First-principles data

compound; space group; case; experiment; method; remark; result
monoclinic C₃H₂F₆O₄S₂; P2₁, monoclinic; -; a = 5.429, b = 9.24, c = 9.298 Å (294 K, X-ray diffraction, on the paper's own axes); HSE06+D3; -; "lattice parameter along the a axis 5.333 angstrom; b 9.188 angstrom; unit-cell edge length c 9.154 angstrom; theoretical density 2.150 g/cm³; mean distance to the closest neighbouring atom 1.317 angstrom; lattice angle β of the conventional cell 105.2 deg"
Fe3Pd5; P4/mmm; -2.4% uniaxial strain along [100]; -; MEAM (force field); -; cell volume per atom 13.9 Å³ per atom
monoclinic Pt₂SiZn; P2₁/m, monoclinic; -; -; r2SCAN; -; cell volume per atom 15.8 Å³ per atom
rhombohedral Hf₃O₈Sn; R-3m, rhombohedral; P = 15 GPa; -; r2SCAN; doubtful: two programs disagree under PBEsol; CBM effective mass 0.99 mₑ
orthorhombic Ba₂GeMg₆Si₂; Imm2, orthorhombic; -; -; PBEsol; -; formation energy per atom -0.29 eV per atom
Cd3HfSe2Br6; P21/c; -; -; r2SCAN; -; computed VBM–CBM gap 2.71 eV
rutile-type O₂W; -; ε_biax = +1% in the (100) plane; -; SCAN; -; "near-Fermi-level density of states (DOS, window half-width ≈ 0.2 eV) 0.299 states/eV per atom; total energy per atom referenced to zero strain 2.205 meV/atom; mean in-plane stress (negative in compression) 3.646 GPa"
orthorhombic C₄H₁₆Cl₆N₂Pt; Immm, orthorhombic; ε_[100] = -2.4%, uniaxial; -; r²SCAN+D3(BJ); -; "lattice parameter along the a axis 6.786 angstrom; b 9.954 angstrom; unit-cell edge length c 11.26 angstrom; theoretical density 2.183 g/cm³; mean distance to the closest neighbouring atom 1.374 angstrom; minimum first-shell distance around Pt 2.331 angstrom"